At the GGA-PBEsol level, trigonal GaAl$_2$N$_3$ [P3m1, #156] (-2% biaxial strain parallel to (0001)) shows a computed band gap of 2.83 eV. As measured, GaAl2N3 (alloy, P63mc) has a band gap of 4.87 eV (film, optical transmittance and reflectance).
At the r²SCAN level, cubic Pd$_7$Al [Fm-3m, #225] shows a computed band gap of 0.00 eV.
At the HSE level, CoNi3Si8 [Pm-3m] (-0.75% uniaxial strain along [110]) shows a computed band gap of 0.00 eV.
At the HSE level, PdNi2Ga [P4/mmm] (remark: doubtful: it relaxed to a cell whose proportions differ from the given one's by over 8%) shows a computed band gap of 0.00 eV.
According to DFT-LDA, rhombohedral Na$_2$HfI$_6$ [R-3, #148] has a computed band gap of 2.02 eV.
According to QSGW, tetragonal Ca$_2$SSe [P-4m2, #115] has a computed band gap of 5.33 eV.
At the HSE level, monoclinic Pb$_2$Cd$_2$SSe$_3$ [Pm, #6] (+1.2% [001]/[010] shear strain) shows a computed band gap of 1.03 eV.
According to GGA-PBEsol, trigonal RhCu$_2$ [P-3m1, #164] has a computed band gap of 0.00 eV.
At the WC level, orthorhombic In$_2$Au$_4$SbBi [Fmmm, #69] shows a computed band gap of 0.00 eV.
At the HSEsol level, tetragonal Ca$_2$H$_2$BrI [P4mm, #99] shows a computed band gap of 4.45 eV.
According to evGW@r2SCAN, HgCd3S2Se2 [Pmm2] has a computed band gap of 1.20 eV.
At the HSE level, rhombohedral La$_4$Zn$_3$Ga [R-3m, #166] shows a computed band gap of 0.00 eV.
At the AM05 level, orthorhombic Ti$_2$V$_3$ [Fmmm, #69] shows a computed band gap of 0.00 eV.
At the r²SCAN level, orthorhombic YRhC$_2$ [Amm2, #38] (+1% axial strain in the [010] direction) shows a computed band gap of 0.00 eV.
At the HSE level, trigonal MoWSe$_2$Te$_2$ [P3m1, #156] shows a computed band gap of 1.00 eV.
According to HISS+SOC, TaNi4Cu [F-43m] has a computed band gap of 0.00 eV.
At the r2SCAN0 level, monoclinic PbSnSSe [Cm, #8] shows a computed band gap of 2.20 eV.
At the r²SCAN level, orthorhombic Ga$_3$AlAs$_2$Sb$_2$ [Pmm2, #25] (ε$_{biax}$ = +1.6% in the (100) plane, all other strains zero) shows a computed band gap of 0.26 eV.
At the HSE level, Al5B2P2As5 [R3m] shows a computed band gap of 1.03 eV.
At the mBJ level, trigonal Te [P3$_1$21, #152] (+1% axial strain in the [0001] direction) shows a computed band gap of 0.63 eV. In the lab, unstrained Te (hexagonal, P3121) shows a band gap of 0.33 eV.
At the sX-LDA level, monoclinic K$_2$CaHfS$_4$ [P2/m, #10] shows a computed band gap of 1.64 eV.
At the GGA-PBEsol level, rhombohedral LaCeNi$_2$O$_6$ [R32, #155] shows a computed band gap of 0.00 eV.
According to vdW-DF3-opt1, kesterite Cu$_2$ZnSnSe$_4$ [I-4, #82] (at p = 6 GPa) has a computed band gap of 0.00 eV. In the lab, Cu2ZnSnSe4 (tetragonal (kesterite or stannite), I-4) at ambient pressure shows a band gap of 0.93 eV (300 K, spectroscopic ellipsometry).
According to PBEsol+D3, BiSbAs2 [R3m] (+1% uniaxial strain along [1-100]) has a computed band gap of 0.00 eV.